DFT results

crystal	symmetry	case	functional	remark	result	observed
TaCo3	P6_3/mmc, no. 194	-	SOGGA	-	calculated band gap Eg 0.00 eV	-
hexagonal UPt3	-	-	DFT (LDA)	-	cell volume per atom 16.9 Å3/atom	volume 17.62 Å³/atom (diffraction)
Ag5Cu4	Fmmm, no. 69	(010) face, 6.1 Å thick film	DFT-HSE06	doubtful	near-Fermi-level density of states (DOS, window half-width ≈ 0.2 eV) 0.328 states/eV per atom	-
SiO2	P6_322, no. 182	tellurium substitutional on silicon, substitution level 1/12	DFT-HSE06	-	unit-cell edge length a 5.062 Å; unit-cell parameter c 8.814 Å; average distance from the impurity site to the 4 nearest atoms 2.003 Å; per-atom volume change ΔV/V0 2.350 %	-
RhSbSe4	C2/m, no. 12	-	DFT-r2SCAN	-	calculated smallest direct gap 0.927 eV	-
TiPt2S2Se4	P-3m1	I substituting for Se (site 1 of 2), 1 in 16	PET-MAD-S 1.6 (machine-learned potential)	doubtful: it includes the strain energy of another functional's geometry	ΔE_sub 0.66 eV	-
RbKNaCuF6	F-43m, no. 216	-	vdW-DF2	-	polycrystalline shear modulus in the Voigt-Reuss-Hill approximation 26.61 GPa; modulus of elasticity (Hill average) 67.07 GPa; ω_max(Γ) of the simulation cell 458.2 cm^-1; maximum spin magnetic moment on a single atom 1.056 Bohr magnetons; ν_VRH 0.260; longitudinal acoustic velocity (polycrystalline average) 4.801 km/s	-
AgAt	F-43m, no. 216	(110) face, 7.0 Å thick film	DFT-HSE06	-	electron affinity (EA) 3.57 eV	-
NbS2	P-6m2, no. 187	-	vdW-DF-C09	-	near-Fermi-level density of states (DOS, window half-width ≈ 0.4 eV) 0.714 states/eV per atom	-
CsNi2F6	I4_1/amd, no. 141	neutral fluorine vacancy, 36-atom host supercell, chemical potentials taken from the elemental phases	r2SCAN+rVV10	doubtful: it includes the strain energy of another functional's geometry	E_form 2.91 eV	-
Sn6CuAg5	R-3, no. 148	-	DFT-PBEsol	-	near-Fermi-level density of states (DOS, window half-width ≈ 0.4 eV) 0.370 states/eV per atom; polycrystalline shear modulus in the Voigt-Reuss-Hill approximation 24.77 GPa; modulus of elasticity (Hill average) 67.10 GPa; ω_max(Γ) of the simulation cell 193.7 cm^-1; ν_VRH 0.355; longitudinal acoustic velocity (polycrystalline average) 3.630 km/s	-
RbCa2Cl5	Immm	-	DFT-PBEsol	-	cell volume per atom 26.3 Å3/atom	-
TiPdNiGa	F-43m, no. 216	(110) face, 6.4 Å thick film	SevenNet-0 (machine-learned potential)	-	γ_surf 1.08 J/m2	-
Nb5BGe3	P6_3/mcm, no. 193	neutral germanium vacancy, supercell of 36 atoms	DFT-PBEsol	-	near-Fermi-level density of states (DOS, window half-width ≈ 0.4 eV) 0.498 states/eV per atom	-
NiCuSn4	P4/mmm, no. 123	indium substitutional on tin, substitution level 1/16	DFT-r2SCAN	-	unit-cell edge length a 4.454 Å; unit-cell parameter c 6.346 Å; average distance from the impurity site to the 10 nearest atoms 2.979 Å; per-atom volume change ΔV/V0 -0.379 %	-
Hf3C2Sn	P6_3/mmc, no. 194	-	DFT-r2SCAN	-	near-Fermi-level density of states (DOS, window half-width ≈ 0.4 eV) 0.237 states/eV per atom	-